{"compound": "TmCuW2O8", "space_group": "P2/c", "method": "HSE06", "remark": "4f levels left out", "calculated minimum direct band gap [eV]": 2.56}
{"compound": "B₆O₃N₄", "space_group": "P6₃/m", "method": "r2SCAN", "calculated minimum direct band gap [eV]": 5.43}
{"compound": "LiSrBeO(BO₃)", "space_group": "P31c", "method": "HSE06", "calculated minimum direct band gap [eV]": 5.58}
{"compound": "Cs₂InAsTe", "space_group": "Pmna", "method": "HSE06", "calculated minimum direct band gap [eV]": 1.85}
{"compound": "Mg₄W₃TeO₁₆", "space_group": "C2", "method": "HSE06", "calculated minimum direct band gap [eV]": 4.76, "density ρ [g/cm3]": 5.63, "energy relative to the most stable decomposition products [meV/atom]": 51}
{"compound": "BaPdS", "space_group": "Cmcm", "method": "HSE06", "calculated minimum direct band gap [eV]": 0.78}
{"compound": "YBiTe₃", "space_group": "R3̄", "method": "HSE06", "calculated minimum direct band gap [eV]": 1.56, "calculated band gap with SOC [eV]": 0.71}
{"compound": "CdSnN₂ (cadmium tin nitride)", "space_group": "Pna2₁", "method": "HSE06", "calculated minimum direct band gap [eV]": 0.84, "calculated band gap with SOC [eV]": 0.84}
{"compound": "La3O4(NO3)", "space_group": "Cmmm", "method": "HSE06", "calculated minimum direct band gap [eV]": 3.44}
{"compound": "Y7Ta9O33", "space_group": "Cm", "method": "HSE06", "calculated minimum direct band gap [eV]": 4.84, "density ρ [g/cm3]": 7.22, "energy relative to the most stable decomposition products [meV/atom]": 47}
{"compound": "ZnFeSi₂N₄", "space_group": "P2₁", "method": "HSE06", "calculated minimum direct band gap [eV]": 3.72}
{"compound": "InAlP2", "space_group": "I-42d", "method": "HSE06+D3", "calculated minimum direct band gap [eV]": 2.29, "calculated band gap with SOC [eV]": 2.27, "density ρ [g/cm3]": 3.83, "energy relative to the most stable decomposition products [meV/atom]": -2, "experimental value": "Al0.5In0.5P (alloy, F-43m): smallest direct gap = 2.61 eV (film, 6e+17 carriers per cm³, p-type cladding layer in laser structure, photoreflectance); In0.5Al0.5P (zincblende random alloy, F-43m): smallest direct gap = 2.6 eV (film, low-temperature optical absorption)"}
{"compound": "Mo₃TeS₅", "space_group": "Cmc2₁", "method": "HSE06", "calculated minimum direct band gap [eV]": 1.48, "calculated band gap with SOC [eV]": 1.27}
{"compound": "MgCdZnF6", "space_group": "P42nm", "method": "HSEsol", "calculated minimum direct band gap [eV]": 6.61, "calculated band gap with SOC [eV]": 6.22, "density ρ [g/cm3]": 4.76, "energy relative to the most stable decomposition products [meV/atom]": 23}
{"compound": "K2BeSnSe4", "space_group": "I-42m", "method": "HSE06", "calculated minimum direct band gap [eV]": 2.96}
{"compound": "InF₃ (indium trifluoride)", "space_group": "R3̄c", "method": "HSE06+D3", "calculated minimum direct band gap [eV]": 6.51, "calculated band gap with SOC [eV]": 6.49, "density ρ [g/cm3]": 4.81, "energy relative to the most stable decomposition products [meV/atom]": -886, "experimental value": "band gap = 8.2 eV, density = 4.39 g/cm³ (hexagonal, 298 K)"}